{"compound": "hexagonal hafnium molybdenum nitride (HfMoN2)", "space_group": "P-6m2, no. 187", "system": "biaxial ε∥ = +1%, (0001) plane", "method": "DFT-PBEsol", "volume [Å³ per atom]": 10.7}
{"compound": "rhombohedral scandium aluminum oxide (ScAlO3)", "space_group": "R-3c, no. 167", "measured": "ScAlO3 (Pnma): volume 9.30 Å³/atom (diffraction)", "method": "MACE-MPA-0 (machine-learned potential)", "volume [Å³ per atom]": 9.6}
{"compound": "trigonal Pb3C2Ge", "space_group": "P3m1, no. 156", "method": "DFT (LDA)", "volume [Å³ per atom]": 22.3}
{"compound": "Si", "space_group": "P63/mmc", "measured": "Si (Fd-3m): volume 20.02 Å³/atom (diffraction)", "method": "LAK", "volume [Å³ per atom]": 13.4}